Calculated properties

According to DD-RSH-CAM, F_S in zincblende MgS has a (+/0) thermodynamic transition level above the valence band edge of 4.36 eV, a (+/0) thermodynamic transition level below the conduction band edge of 1.24 eV, a (0/-) thermodynamic transition level above the valence band edge of 4.44 eV and a (0/-) thermodynamic transition level below the conduction band edge of 1.16 eV.
According to DFT-r2SCAN, the (011̄2) Pd₃Sr₂Ge surface (space group #166) (PdGe-terminated, with Sr beneath) has an electron work function of 3.60 eV.
At the DFT-r2SCAN level, the (110) Sr₆PtC₂N₇ surface (space group #18) (terminated by 2 Sr, with N, C, Sr, N, 2 N, N, Sr, C, N, 2 Sr, Sr, N, Sr, N and 2 N beneath, from the bulk band edges) shows a valence band maximum below the vacuum level of 2.52 eV.
According to DFT-r2SCAN, the (001) Sn₂Co₂Th surface (space group #129) (terminated by a half layer of Sn, with Co beneath) has a displacement of surface tin atoms away from the middle of the slab of -0.83 Å.
At the DFT-r2SCAN level, the (211̄) Y₁₃La₃O₂₄ surface (space group #5) (terminated by 2 O, with O beneath, from the bulk band edges) shows an electron affinity of 1.60 eV.
At the DFT-r2SCAN level, the (111) CsCl-type ZnLa surface (space group #221) (La-terminated, with Zn beneath) shows an electron work function of 2.39 eV.
At the DFT-r2SCAN level, the (311) AuLiSb surface (space group #216) (terminated by a half layer of Sb, with Au beneath and, on the other side, terminated by a half layer of Sb, with Li beneath) shows a mean surface excess energy per unit area of 0.31 J/m² and a mean surface stress (fxx + fyy)/2 (tension positive) of -0.3 N/m.
According to r²SCAN with HSE06 band edges, Si_Ga in Ga₂Na₂GeO₆ (space group #12) (optimal growth conditions for forming the defect) (remark: further charges may be stable) has a defect formation energy of the +1 charge state for EF at the valence band edge of -2.06 eV and a defect formation energy of the -1 charge state for EF at the valence band edge of 8.53 eV.
At the r²SCAN+rVV10 level, PbTe (space group #63) shows a volume per atom of 33.8 Å^3/atom. In the lab, PbTe (Fm-3m) shows a volume of 33.36 Å³/atom (120 K, diffraction).
At the r²SCAN+rVV10 level, the (101) Sn₂TlBr₅ surface (space group #140) (terminated by a half layer of Br, with Br and Sn beneath) shows a surface energy γ of 0.23 J/m².
According to r²SCAN+rVV10, the (110) surface of Hg3CdTe4 (space group Pmn21) (ending in HgTe over HgTe, HgTe and CdTe) has a direction-averaged surface stress (tensile positive) of 0.2 N/m.
According to DFT-r2SCAN, V_Y[0] in Y₂C₃N₆ (space group #12) (Y-rich conditions) has an energy of formation of 11.24 eV.
At the r²SCAN+rVV10 level, the (101̄) La₆As₅Te surface (space group #12) (La-terminated, with La₄As₅Te beneath) shows a surface energy γ of 0.75 J/m².
At the DFT-r2SCAN level, a randomly mixed alloy of ZnS₀.₃₆₄Se₀.₆₃₆ (space group #216) shows a volume per atom of 21.5 Å^3/atom.
According to DFT-r2SCAN, the (011) CsUO₅SeCl surface (space group #14) (Cl-terminated, with O beneath) has a displacement of surface chlorine atoms away from the middle of the slab of -0.10 Å.
At the DFT-r2SCAN level, the (111) Sn₃Ce surface (space group #221) (Sn3Ce-terminated, with Sn3Ce beneath) shows a local magnetic moment of the topmost Ce atoms of 1.02 Bohr magnetons.
At the r²SCAN with HSE06 band edges level, V_As in Ca₃AsN (space group #62) (optimal growth conditions for forming the defect) (remark: further charges may be stable) shows a defect formation energy of the +3 charge state for EF at the valence band edge of -1.09 eV, a defect formation energy of the +2 charge state for EF at the valence band edge of -1.10 eV, a defect formation energy of the +1 charge state for EF at the valence band edge of -0.61 eV and a defect formation energy of the 0 charge state for EF at the valence band edge of 1.09 eV.
At the DFT-r2SCAN level, the (001) Ga₂Rh₂CoMnTi₂ surface (space group #115) (MnRh-terminated, with TiGa beneath) shows an electron work function of 4.07 eV.
At the r²SCAN with HSE06 band edges level, Cl on O's site in BaSr2O3 (space group Immm) (site 4j at 0.5 0 0.18) shows a (+/0) thermodynamic transition level above the valence band edge of 3.92 eV and a (+/0) thermodynamic transition level below the conduction band edge of 0.01 eV.
According to r²SCAN+rVV10, ordered Mg₀.₇₅Cd₀.₂₅Te (space group #115) has a formation energy of -0.90 eV/atom.
At the DFT-r2SCAN level, the (110) Cu₂Sr₅O₈ surface (space group #139) (terminated by a half layer of Sr, with 4 O beneath) (remark: The ionisation energy lies outside the usual range, so it may be wrong) shows a displacement of surface strontium atoms away from the middle of the slab of -0.42 Å.
According to DFT-r2SCAN, the (0001) IrScCaO₆ surface (space group #163) (terminated by 3 O, with ScIr beneath) has an electron work function of 7.66 eV.
According to DFT-r2SCAN, the (010) surface of LiRuO2 (space group Pnnm) (ending in half a plane of O over LiRu) has a direction-averaged surface stress (tensile positive) of -2.3 N/m.
At the r²SCAN+rVV10 level, the (0001) Bi₂SrSe₄ surface (space group #166) (Se-terminated, with Bi beneath, from the bulk band edges) shows a valence band maximum below the vacuum level of 5.91 eV.